| Crystal | Space group | System | Method | Remark | Result | lab value |
|---|---|---|---|---|---|---|
| tetragonal PaBr₄ (protactinium tetrabromide) | #141 | - | PBEsol | - | cell volume per atom 30.4 Å^3/atom | volume 30.98 Å³/atom (diffraction) |
| TiSnTaS6 | R3 | sheet, 1 layer | LDA | - | density of states within about 0.2 eV of the Fermi energy 0.203 states/eV per atom | - |
| tetragonal In₂GaAs₃(100) surface | #119 | film 8.4 angstroms in thickness | optB88-vdW | - | calculated band-gap energy 0.90 eV | - |
| orthorhombic PtNiSi₂(010) surface | #26 | film 11.5 angstroms in thickness | LDA | - | electron work function 4.96 eV | - |
| trigonal B₃N₂P | #156 | neutral V_B (next to 3 N), 24-atom supercell | optB86b-vdW | - | density of states within about 0.4 eV of the Fermi energy 0.202 states/eV per atom | - |
| orthorhombic BN (boron nitride) | #42 | freestanding sheet, thickness of 5 layers | HSE06@PBE | - | calculated minimum vertical band gap 5.813 eV | BN (hexagonal layered, P63/mmc): smallest direct gap 6.36 eV (film, 300 K, photocurrent excitation spectroscopy) |
| monoclinic LaAgW₂O₈ (silver lanthanum tungstate) | #12 | - | SevenNet-0 (machine-learned potential) | - | cell volume per atom 14.4 Å^3/atom | - |
| wurtzite zinc oxide | #186 | neutral Liᵢ, 36-atom supercell, Zn-rich conditions | PET-OMat-S+D3(BJ) (machine-learned potential) | - | E_form -0.21 eV | - |
| monoclinic Mg₅ZnO₆(100) surface | #12 | film 19.0 angstroms in thickness | r2SCAN | - | ionization potential 5.16 eV | - |
| tetragonal TiCu₆Ga | #123 | Hg_Ga, on 1 of 4 sublattice sites | rev-vdW-DF2 | - | density of states within about 0.4 eV of the Fermi energy 0.638 states/eV per atom | - |
| trigonal HfNb₃Al₂C₂ | #156 | Sc_Nb (site 2 of 3), on 1 of 12 sublattice sites | AM05 | doubtful: it includes the strain energy of another functional's geometry | substitutional energy -0.14 eV | - |
| normal spinel magnesium indium sulfide | - | - | PBEsol | - | density 4.077 g/cc; mean nearest-neighbour distance 2.508 Å; cell length a 10.76 Å; Mg–neighbour distance averaged over the 4 closest atoms 2.466 Å | density 4.132 g/cm³ (spinel, X-ray density), a = 10.708 Å (spinel, inverse spinel) |
| AlTaO4 | Cmmm | - | r2SCAN | - | cell length a 6.384 Å; lattice constant b 6.493 Å; cell parameter along the c axis 2.991 Å; density 7.284 g/cc; mean nearest-neighbour distance 1.939 Å; Ta–neighbour distance averaged over the 6 closest atoms 1.983 Å | AlTaO4 (alumotantite, Pbcn): density 7.47 g/cm³ |
| cubic Pt₃In₇ | #229 | Ag_In (4-fold site), on 1 of 28 sublattice sites | PBEsol | - | cell length a 9.434 Å; mean distance between the dopant and its 4 nearest neighbours 2.831 Å; volumetric strain based on volume per atom -0.434 % | - |
| monoclinic CdHgZnS₃(010) surface | #8 | film 6.1 angstroms in thickness | PET-OMat-S (machine-learned potential) | - | surface energy γ 0.32 J/m^2 | - |
| 9R-ZnS | R3m | (11-20) surface, 3.8 Å film | LDA | - | surface energy γ 0.54 J/m^2 | - |
| rhombohedral Pb₃Cd₂S₃Te₂ | #160 | - | PET-OMAD-S (machine-learned potential) | - | cell volume per atom 26.0 Å^3/atom | - |
| quartz (silica) | #152 | (0001) surface, film 7.4 angstroms in thickness | PBEsol | doubtful: it includes the strain energy of another functional's geometry | surface energy γ 2.29 J/m^2 | SiO2 (quartz, P3121): mean surface energy 0.78 J/m² (powder) |
| monoclinic TiMoSi₂ | #11 | - | PET-OMAD-S (machine-learned potential) | doubtful: it relaxed to a cell whose proportions differ from the given one's by over 8% | formation enthalpy -0.63 eV/atom | - |
| monoclinic SnGeSi₄O₁₂ | #5 | - | MACE-MPA-0 (machine-learned potential) | - | Voigt–Reuss–Hill shear modulus 32.19 GPa; modulus of elasticity (Hill average) 74.53 GPa; highest zone-center phonon frequency of the computed cell 1078 cm-1; enthalpy of mixing ΔH_mix from the C2 end members GeSi₂O₆ and SnSi₂O₆ 3.903 meV/atom; ν (Hill average) 0.158; longitudinal wave velocity of the polycrystalline aggregate 4.970 km s⁻¹ | - |
| tetragonal Co₃Cu(100) surface | #139 | film 7.0 angstroms in thickness | PBE | - | net spin moment 1.32 Bohr magnetons per atom | - |
| B1 yttrium nitride | - | neutral V_Y, 32-atom supercell, N-rich conditions | MACE-MPA-0 (machine-learned potential) | - | E_form 3.88 eV | - |
| rucklidgeite (PbBi₂Te₄) | - | freestanding sheet, thickness of 2 layers | rev-vdW-DF2 | - | calculated minimum vertical band gap 0.579 eV | - |
| rutile germania | - | - | HSE06@PBE | - | calculated minimum vertical band gap 2.980 eV | band gap 4.68 eV (rutile) |
| orthorhombic YScO₃ (yttrium scandate) | #62 | - | PBE | - | calculated band-gap energy 4.49 eV | YScO3 (amorphous): band gap 6.0 eV (film) |
| orthorhombic NbW₂Mo | #35 | - | PBEsol | - | density of states within about 0.2 eV of the Fermi energy 0.417 states/eV per atom; average v_F 7.288 10⁵ m/s | - |
| VSnSe4 | P2/m | sheet, 2 layers | PBE+D3(BJ) | - | electron work function 5.41 eV | - |
| WC-type tantalum nitride(112̄0) surface | - | film 4.4 angstroms in thickness | PBEsol | - | density of states within about 0.2 eV of the Fermi energy 1.063 states/eV per atom | - |
| CdZnCl₄ | - | freestanding sheet | PET-OMat-S (machine-learned potential) | - | formation enthalpy -1.27 eV/atom | - |
| rhombohedral Si₂CGe | #160 | neutral V_Ge, 28-atom supercell | PBEsol | - | density of states within about 0.4 eV of the Fermi energy 0.157 states/eV per atom | - |
| MgLu | - | (112̄0) surface slab, ~10 Å thick | PBE | - | electron work function 3.25 eV | - |
| C14 Mg₂Y | #194 | neutral V_Y, 36-atom supercell, Y-rich conditions | PET-OMat-S (machine-learned potential) | - | E_form 1.54 eV | - |